Within MACE-MPA-0+D3(BJ) (machine-learned potential), trigonal Cs3ClBr2 [P-3m1] is found to have an arithmetic mean of the Voigt and Reuss shear moduli of 5.30 GPa, an E_VRH of 14.09 GPa, a C11 of 20.83 GPa, a C12 of 8.73 GPa, a C13 of 11.82 GPa and a C33 of 17.08 GPa.
PdSe2 [Pa-3] (at 6 GPa) was studied in HSE03, where its calculated VBM–CBM gap equals 0.00 eV. Experimentally, PdSe2 (layered pentagonal, Pbca) at ambient pressure has a band gap of 0.5 eV (optical transmission and reflection).
monoclinic PtGe3SSe3 [Cm] was studied in r2SCAN meta-GGA (remark: doubtful: it relaxed to a cell whose proportions differ from the given one's by over 8%; without LO-TO splitting), where its maximum zone-center phonon frequency (no LO-TO splitting) equals 287 cm⁻¹.
Within r2SCAN meta-GGA, trigonal BaTiAs2O8 [P-3] (+4.5% biaxial strain in the (0001) plane, other dimensions held) is found to have a strain energy Es of 14.68 meV atom⁻¹ and a direction-averaged in-plane stress σip (positive for tension) of 3.654 GPa.
rhombohedral TiCuB [R3m] was studied in PET-OMat-S (machine-learned potential), where its atomic volume equals 11.7 A^3/atom.
Within DFT-LDA, tetragonal NbPt [P4/nmm] (remark: doubtful: it includes the strain energy of another functional's geometry) is found to have an E_form of -0.51 eV atom⁻¹.
orthorhombic Ga2AlTe4 [Aem2] was studied in DFT (PBEsol), where its E_form equals -0.24 eV atom⁻¹.
monoclinic MoCo2IrSi5 [Cm] was studied in BEEF-vdW, where its density of states within about 0.2 eV of the Fermi energy equals 0.335 states/eV per atom.
Within r2SCAN meta-GGA, double perovskite strontium iron niobate [I4/m] (remark: not the ground state) is found to have a cell length a of 5.592 Å, a length of lattice vector c of 8.008 Å, a crystal density of 5.569 g/cm³ and a mean nearest-neighbour distance of 2.114 Å. In the lab, it shows a = 5.608, c = 7.966 Å (X-ray and electron diffraction).
Within rVV10, trigonal ordered VSe1.75S0.25 [P3m1] (spins alternating (0001) planes) is found to have a density of states within about 0.4 eV of the Fermi energy of 0.619 states/eV per atom, a maximum site-projected spin moment of 1.058 Bohr magnetons and an energy relative to the solution obtained from ferromagnetic initial spins of 2.67 meV per V atom.
Within HSE06 hybrid DFT, orthorhombic CrFeH [Pmma] (-0.75% biaxial strain in the (100) plane) is found to have a density of states within about 0.2 eV of the Fermi energy of 0.484 states/eV per atom.
orthorhombic ZrZnPbAl [Pmmm] was studied in MS-B86bl (remark: doubtful), where its average band velocity magnitude at EF equals 6.058 10⁵ m/s.
alpha-quartz silicon(IV) oxide [P3_221] was studied in DFT (PBEsol) (remark: without LO-TO splitting), where its maximum zone-center phonon frequency (no LO-TO splitting) equals 1140 cm⁻¹. When it is measured, the highest zone-centre phonon is 1157 cm⁻¹ (1.5 K, infrared reflectivity fit).
monoclinic FeAuSb4 [P2/m] was studied in BEEF-vdW, where its calculated VBM–CBM gap equals 0.00 eV.
Within HSE12, tetragonal WRu2Ni3Al4 [P4mm] is found to have a calculated VBM–CBM gap of 0.00 eV.
Within DFT (PBEsol), AgLi2IrH6 [P-3m1] (-0.5% biaxial strain in the (0001) plane) is found to have an atomic volume of 10.2 A^3/atom.
Within TASK, cubic Hf2RuIr [Fm-3m] is found to have a calculated VBM–CBM gap of 0.00 eV.
Within rev-vdW-DF2, a 2D sheet of TiReSe4 is found to have a work function of 5.33 eV.
Within DFT-LDA, rhombohedral Fe2Co2Sn [R-3m] is found to have an orbital contribution to the magnetic moment of the most magnetic element of 0.058 Bohr magnetons, a ν (Hill average) of 0.352, a longitudinal sound velocity vl (polycrystalline) of 5.548 km/s, a transverse acoustic velocity vT in polycrystalline form of 2.649 km/s and a Debye temperature from elastic constants of 387.2 K.
rhombohedral Y3In3ZrTe8 [R-3m] was studied in PET-OMAD-S (machine-learned potential), where its lowest zone-centre optic mode frequency (negative when imaginary) equals 40.26 cm⁻¹.
cubic Ni2AgS4 [Fd-3m] was studied in r2SCAN meta-GGA, where its E_form equals -0.32 eV atom⁻¹.
monoclinic In8AlGaAs10 [Cm] (-2% uniaxial strain along [010]) was studied in r2SCAN meta-GGA, where its cell length a equals 7.422 Å, its cell length b equals 20.86 Å, its length of lattice vector c equals 7.422 Å, its crystal density equals 5.428 g/cm³, its mean nearest-neighbour distance equals 2.558 Å and its smallest first-neighbour distance of arsenic equals 2.446 Å.
orthorhombic NiTe5 [Cmmm] was studied in DFT-LDA, where its E_form equals 0.09 eV atom⁻¹.
orthorhombic GaBNSb [Cmm2] (on the lattice of GaBNAs) was studied in DFT-LDA, where its density of states within about 0.2 eV of the Fermi energy equals 0.112 states/eV per atom.
Within DFT-LDA, triclinic C50H60N4S2 [P-1] (at 4 GPa) is found to have a calculated lowest direct bandgap of 0.617 eV.
orthorhombic PdO2F [C222_1] (+3% biaxial strain in the (010) plane) was studied in PBEsol+DMFT, where its largest lasting magnetic moment of any d shell in the paramagnetic regime equals 0.746 Bohr magnetons and its maximum instantaneous local moment of a d shell equals 1.284 Bohr magnetons.
orthorhombic nickel(II) selenite (NiSeO3) [Pnma] (-1.5% biaxial strain in the (001) plane) was studied in r2SCAN meta-GGA (remark: not the ground state), where its net spin moment equals 0.40 μB per atom.
LaBi2O4Cl [P4/mmm] was studied in PBEsol+D3(BJ)-ATM, where its electron effective mass m* equals 0.25 m_e.
Within r2SCAN meta-GGA, rhombohedral Ga2B2N3P [R3m] is found to have an E_form of -0.50 eV atom⁻¹.
Within PET-OMat-S (machine-learned potential), trigonal Co2Cu3In5 [P3m1] is found to have an atomic volume of 18.2 A^3/atom.
Within DFT (PBEsol), TaNi7 [P-6m2] is found to have a bulk modulus K of 236 GPa.
orthorhombic AuCoCl3 [Cmc2_1] was studied in PET-OMat-S+D3(BJ) (machine-learned potential), where its lowest zone-centre optic mode frequency (negative when imaginary) equals -105.4 cm⁻¹.